First-principles data

Crystal, Symmetry, System, Theory, Remark, Result, measured
Ba2InBSe5, "Pmm2, no. 25", -, HSE06, -, theoretical Eg (direct) 1.87 eV, -
Eu2RuGe, "Amm2, no. 38", -, r2SCAN, -, cell volume per atom 25 Å^3/atom, -
lithium strontium hydride, "P63/mmc, no. 194", -, r2SCAN, -, cell volume per atom 11 Å^3/atom, -
NaSc2TaC2, "P63/mmc, no. 194", -, r2SCAN, -, net spin moment 0.1 μ_B/atom, -
Cr5MnAs2, "P-4m2, no. 115", -, PBE, -, calculated density 8.08 g/cm³; decomposition energy (negative if stable) 76 meV/atom; E_coh 3.84 eV per atom; electronic density of states at the Fermi level N(EF) 0.99 per eV per atom, -
Ag2LaO4, "I41/a, no. 88", -, PBE, -, E_form -1.3 eV per atom, -
MgBe2H6, "Cm, no. 8", -, r2SCANh, -, theoretical Eg (direct) 5.16 eV; calculated density 0.92 g/cm³; decomposition energy (negative if stable) 83 meV/atom, -
GdAcO3, "Pnma, no. 62", -, "PBEsol, fully quasi-harmonic", -, "mean linear thermal expansion coefficient at 300 K (full QHA, PBEsol) 6.9 10⁻⁶/K", -
potassium bromoplatinate, "P21/c, no. 14", -, HSEsol, -, theoretical bandgap energy 2.5 eV, -
NiRuCl6, "P312, no. 149", -, HSE06, -, bandgap calculated with the HSE06 hybrid functional 1.42 eV, -
CoFe5O8, "F-43m, no. 216", -, r2SCAN+U, -, largest site-resolved magnetic moment 4.00 Bohr magnetons; μ_0M_s 1.00 T; ferromagnetic stabilization energy relative to the lowest competing magnetic order -98 meV per magnetic atom, -
NaFe3O2N2, R-3m, -, r2SCAN, the magnetic order is undecided, net spin moment 0.0 μ_B/atom, -
cementite (triiron carbide), -, -, r2SCAN, -, net spin moment 1.8 μ_B/atom, "saturation moment per atom = 1.2 μB (cementite, 291 K, average per Fe atom at 18 C)"
PH2Cl, "Pnma, no. 62", -, r2SCAN+D4, -, calculated density 1.67 g/cm³; decomposition energy (negative if stable) 98 meV/atom, -
Rb2KMnF6, I4/m, -, r2SCAN+U, -, cell volume per atom 17 Å^3/atom, -
caesium selenide, "Pbca, no. 61", -, r2SCAN, -, calculated density 4.16 g/cm³; decomposition energy (negative if stable) 34 meV/atom; E_coh 2.55 eV per atom, "Cs2Se (phase not stated): density = 4.39 g/cm³ (pycnometric), cohesive energy = 2.85 eV per atom (heats of formation)"
Y6NiCl10, "P-1, no. 2", -, HSE06, -, theoretical Eg (direct) 0.95 eV, -
calcium nitride bromide, "R-3m, no. 166", -, r2SCAN, -, net spin moment 0.0 μ_B/atom, -
iron(III) phosphate, "Pbca, no. 61", -, r2SCAN+U, -, cell volume per atom 16 Å^3/atom, "volume = 15.67 Å³/atom (295 K, diffraction)"
NiPtSi, "P-62m, no. 189", spin-unpolarized, r2SCAN, -, E_form -0.6 eV per atom, -
NiReF6, "R-3, no. 148", -, PBE+U, -, largest site-resolved magnetic moment 1.75 Bohr magnetons; μ_0M_s 0.11 T; ferromagnetic stabilization energy relative to the lowest competing magnetic order -28 meV per magnetic atom, -
Ge2SiO6, "P2/m, no. 10", -, r2SCAN+rVV10, -, net spin moment 0.0 μ_B/atom, -
ferrous oxide, "I4/m, no. 87", -, r2SCAN+U, -, net spin moment 0.0 μ_B/atom, -
Na2FeScO4, "P2/m, no. 10", -, r2SCAN, -, cell volume per atom 11 Å^3/atom, -